compound; space group; system; expt.; method; remark; result
MoSnS4; Cm; same cell size and shape as SnMoSe4; -; rVV10; -; minimum optical phonon frequency ω_min at the Γ point (imaginary modes negative) 59.80 cm⁻¹
HfSiSe; P4/nmm; -; density 8.65 g/cm³ (tetragonal, X-ray density), a = 3.63, c = 8.32 Å (tetragonal); DFT (PBEsol); -; "D_calc 8.995 g/cm^3; average nearest-neighbor distance ⟨dNN⟩ 2.659 Å; a-axis length 3.574 Å; lattice constant c 8.254 Å; average distance from the Si site to its 8 nearest neighbors 2.647 Å"
AlGaScN3; P3m1; -; -; DFT (PBEsol); -; mean atomic volume 9.6 Å3/atom
TaN; I41md; +2.4% equibiaxial strain in (001); -; HSEsol; -; computed minimum direct band gap 1.146 eV
AcSBr; P4/nmm; -2.4% uniaxial strain parallel to [001]; -; DFT (PBEsol); -; mean atomic volume 30.3 Å3/atom
Al2Mg2Te4Se; P-3m1; -0.5% uniaxial strain parallel to [1-100]; -; vdW-DF2; -; mean atomic volume 31.3 Å3/atom
TaTi3N2; Imm2; -; -; PET-OMat-S (machine-learned potential); -; bulk modulus B 185 GPa
Cd2OSe; I-42d; -; -; PET-OMat-S (machine-learned potential); -; minimum optical phonon frequency ω_min at the Γ point (imaginary modes negative) 45.03 cm⁻¹
CuBC4N4; P-43m; +1.2% equibiaxial strain in (111); -; r2SCAN+D3(BJ); -; mean atomic volume 15.6 Å3/atom
Co3In2Ge2; Immm; -; -; PBEsol+DMFT; -; "largest long-lived d-shell local moment in the paramagnetic state 0.239 μ_B; largest instantaneous d-shell moment m_inst 1.383 μ_B; effective mass enhancement 1.483"
ZnCdMgSe3; P1; -; -; DFT (PBEsol); -; enthalpy of formation -0.81 eV/atom
SnPb2CaTe4; P2/m; -; -; mBJ; doubtful; electron effective mass m* 0.16 m_e
CoGaF6; R-3; -; -; MACE-MPA-0 (machine-learned potential); -; bulk modulus B 43 GPa
Al2Ga2N3As; Cm; -; -; TASK; -; average DOS within approximately ±0.2 eV of the Fermi level 0.044 states/eV per atom
HfNb2; P-6m2; -; -; hybrid DFT (HSE06); -; minimum optical phonon frequency ω_min at the Γ point (imaginary modes negative) -78.33 cm⁻¹
RuNbVTa; P4mm; same cell size and shape as TaVMoRu; -; DFT (r2SCAN); -; minimum optical phonon frequency ω_min at the Γ point (imaginary modes negative) 143.7 cm⁻¹
Tl2ZrCl4IBr; Cm; -; -; PET-OMAD-S (machine-learned potential); -; enthalpy of formation -1.39 eV/atom
ZnSe; R3m; +2% biaxial strain in the (0001) plane, other dimensions held; -; hybrid DFT (HSE06); -; minimum optical phonon frequency ω_min at the Γ point (imaginary modes negative) 45.49 cm⁻¹
AgCsS; P-6m2; -; -; hybrid DFT (HSE06); -; computed VBM–CBM gap 1.47 eV
Pd2La2O3N; Fmmm; -; -; r2SCAN+rVV10; -; mean atomic volume 14.2 Å3/atom
PdTl2F3Br; Amm2; -; -; r2SCAN+SOC; -; electron effective mass m* 0.91 m_e
ScRbF2BrCl; I4/mmm; -; -; DFT (PBEsol); -; enthalpy of formation -2.88 eV/atom
Pt2FeV; P4/mmm; -; -; DFT (PBEsol); "doubtful; without LO-TO splitting"; highest phonon wavenumber at q = 0 (without LO–TO splitting) 235 cm⁻¹
AuHf5; P4/mmm; -; -; DFT (PBEsol); -; bulk modulus B 120 GPa
AgZn2BaGe; I4mm; -; -; PET-MAD-S 1.6 (machine-learned potential); -; minimum optical phonon frequency ω_min at the Γ point (imaginary modes negative) 65.36 cm⁻¹
YInSe3; Pnma; -; -; r2SCAN+D3(BJ)-ATM; -; mean atomic volume 25.0 Å3/atom
hexagonal BN; -; +0.75% uniaxial strain parallel to [1-100]; unstrained BN (hexagonal, AA' stacking, P63/mmc): highest zone-centre phonon 1366 cm⁻¹ (Raman spectroscopy); rVV10; without LO-TO splitting; highest phonon wavenumber at q = 0 (without LO–TO splitting) 1315 cm⁻¹
Al3P2As; I-4m2; -; -; PET-OMat-S (machine-learned potential); -; mean atomic volume 21.7 Å3/atom
Pb5SnS2Te4; Cm; -; -; HISS+SOC; -; computed VBM–CBM gap 0.56 eV
Sn4Ge2Si3C3; P1; -; -; DFT (PBEsol); doubtful: it relaxed to a cell whose proportions differ from the given one's by over 8%; enthalpy of formation 0.64 eV/atom
BiLu2SbO8; C2; -; -; DFT (PBEsol); -; "harmonic mean of the directional hole effective masses 2.938 m_e; isotropic shear modulus μ (Hill approximation) 67.54 GPa; Hill Young's modulus EH 176.4 GPa; ω_max(Γ) of the simulation cell 673.9 cm⁻¹; enthalpy of mixing ΔH_mix from the C2/c end members LuBiO4 and LuSbO4 6.719 meV/atom; Poisson's ratio (Voigt–Reuss–Hill average) 0.306"
WC-type MoC; -; +1% equibiaxial strain in (10-10); -; v2-sregTM; -; "average DOS within approximately ±0.2 eV of the Fermi level 0.208 states/eV per atom; mean Fermi velocity ⟨vF⟩ 5.524 10⁵ m/s"